| Crystal | Symmetry | Case | Method | Result | experiment |
|---|---|---|---|---|---|
| Y2CrAgC | P4/mmm | Lu substituting for Y, 1 in 12 | r2SCAN meta-GGA | lattice parameter a 5.009 Å; c-axis lattice parameter 3.888 Å; mean distance between the dopant and its 2 nearest neighbours 2.463 Å; ΔV/V (per-atom volumes) -0.588 % | - |
| monoclinic ordered Hf₀.₅Zr₀.₅WC₂ | #12 | - | r2SCAN meta-GGA | lattice parameter a 10.57 Å; b lattice parameter 3.175 Å; c-axis lattice parameter 5.504 Å; density 12.51 g/cm³; mean nearest-neighbour distance 2.217 Å; angle between the a and c axes of the conventional cell 100.0 degrees | - |
| monoclinic Sc₄CuTe | #11 | Se_Te, on 1 of 4 sublattice sites | r2SCAN meta-GGA | lattice parameter a 5.713 Å; b lattice parameter 6.004 Å; c-axis lattice parameter 8.003 Å; mean distance between the dopant and its 9 nearest neighbours 2.981 Å; ΔV/V (per-atom volumes) -1.842 % | - |
| Ta₅Mo₂ | - | (001) thin film, approx. thickness: 14 Å, orientation: {310} (parent cubic basis) | DFT (PBEsol) | lattice parameter a 3.217 Å; b lattice parameter 10.26 Å; mean nearest-neighbour distance 2.692 Å; geometric thickness (center to center of the outermost atoms) 12.97 Å | - |
| tetragonal ZrS | #129 | - | r2SCAN meta-GGA | lattice parameter a 3.590 Å; c-axis lattice parameter 5.587 Å; density 5.688 g/cm³; mean nearest-neighbour distance 2.622 Å; average distance from S to its 6 nearest neighbors 2.679 Å | a = 3.55, c = 6.31 Å (tetragonal) |
| 4H-Ge | P63/mmc | - | r2SCAN meta-GGA | lattice parameter a 4.004 Å; c-axis lattice parameter 13.14 Å | a = 3.99, c = 13.107 Å (4-layer polytype, powder X-ray diffraction refinement) |
| HfCoNiIn | F-43m | Fe substituting for Ni, 1 in 8 | r2SCAN meta-GGA | lattice parameter a 6.255 Å; mean distance between the dopant and its 8 nearest neighbours 2.687 Å; ΔV/V (per-atom volumes) -0.143 % | - |
| orthorhombic CsRbAuP | #40 | - | r2SCAN meta-GGA | lattice parameter a 6.596 Å; b lattice parameter 7.627 Å; c-axis lattice parameter 10.63 Å; density 5.545 g/cm³; mean nearest-neighbour distance 2.977 Å; separation of the closest pair of atoms 2.401 Å | - |
| cubic Pb₂TiNbO₆ | #225 | In_Pb, on 1 of 8 sublattice sites | r2SCAN meta-GGA | lattice parameter a 7.993 Å; mean distance between the dopant and its 12 nearest neighbours 2.883 Å; ΔV/V (per-atom volumes) -0.117 % | - |
| orthorhombic Hf₄SiN₂ | #63 | Al_Si, on 1 of 4 sublattice sites | r2SCAN meta-GGA | lattice parameter a 3.349 Å; b lattice parameter 10.90 Å; c-axis lattice parameter 11.33 Å; mean distance between the dopant and its 6 nearest neighbours 2.700 Å; ΔV/V (per-atom volumes) 0.715 % | - |
| orthorhombic Ca₄PdN₂ | #63 | - | r2SCAN meta-GGA | lattice parameter a 3.668 Å; b lattice parameter 12.09 Å; c-axis lattice parameter 12.32 Å | - |
| BaIr2B2 | I4/mmm | O substituting for B, 1 in 10 | r2SCAN meta-GGA | lattice parameter a 4.013 Å; c-axis lattice parameter 11.30 Å; mean distance between the dopant and its 4 nearest neighbours 2.397 Å; ΔV/V (per-atom volumes) 2.215 % | - |
| 4H-SnS2 | P63mc | Hf substituting for Sn, 12.5% Hf | r2SCAN+rVV10 | lattice parameter a 3.661 Å; c-axis lattice parameter 11.95 Å; mean distance between the dopant and its 6 nearest neighbours 2.565 Å; ΔV/V (per-atom volumes) 0.057 % | - |
| trigonal TaSn₂S₃Se₃ | #156 | - | r2SCAN+D3(BJ) | lattice parameter a 3.640 Å; c-axis lattice parameter 18.25 Å | - |
| triclinic InSn₅O₃F₃Br₃ | #1 | short dopant–dopant distance | DFT (PBEsol) | lattice parameter a 8.061 Å; b lattice parameter 9.107 Å; c-axis lattice parameter 8.748 Å; minimum distance between the two indium atoms 3.569 Å | - |
| La2Pd3AgGe4 | C222 | Si substituting for Ge (site 1 of 3), 1 in 12 | r2SCAN meta-GGA | lattice parameter a 6.196 Å; b lattice parameter 6.218 Å; c-axis lattice parameter 10.24 Å; mean distance between the dopant and its 4 nearest neighbours 2.446 Å; ΔV/V (per-atom volumes) -0.519 % | - |